Compound & Symmetry & measured & Functional & Volume [Å3/atom] \\
\hline
Mo$_{2}$Se$_{7}$TeW$_{2}$ & Pm, no. 6 & - & PBE+D3(BJ) & 20.3 \\
HgMgS$_{5}$Zn$_{3}$ & R3m, no. 160 & - & PBEsol & 21.0 \\
AgI & F-43m & volume = 34.31 Å³/atom (diffraction) & GFN1-xTB (tight binding) & 36.0 \\
C$_{3}$NbTaV & Imm2, no. 44 & - & PET-MAD-S 1.6 (machine-learned potential) & 10.5 \\
YNi2B2C & I4/mmm & - & PBEsol & 10.6 \\
MgO$_{5}$SiSn & Amm2, no. 38 & - & r2SCAN & 11.1 \\
NbP$_{2}$Ta & C2, no. 5 & - & PET-OMAD-S (machine-learned potential) & 15.5 \\
GaInN$_{5}$Sc$_{3}$ & R3m, no. 160 & - & SevenNet-0 (machine-learned potential) & 11.4 \\
WC-type NbN & P-6m2 & volume = 10.44 Å³/atom (diffraction) & PBEsol & 10.6 \\
ordered Ba$_{0.5}$Ca$_{0.5}$TiO$_{3}$ & P4/mmm, No. 123 & - & LDA & 11.6 \\
GaIn$_{3}$P$_{2}$Sb$_{2}$ & Fmm2, no. 42 & - & PBEsol & 28.2 \\
Br$_{6}$Rb$_{2}$Te & Fm$\bar{3}$m, no. 225 & - & MACE-MPA-0 (machine-learned potential) & 38.4 \\
ReSSe & P-1 & - & PBE+D3(BJ) & 18.9 \\
Al$_{2}$N$_{4}$ScY & Pmmm, no. 47 & - & PET-OMat-S (machine-learned potential) & 11.2 \\
CaO$_{6}$SrTi$_{2}$ & Fm$\bar{3}$m, no. 225 & - & PBEsol+U & 11.9 \\
AsGa$_{10}$P$_{8}$Sb & Pm, no. 6 & - & GFN1-xTB (tight binding) & 23.2 \\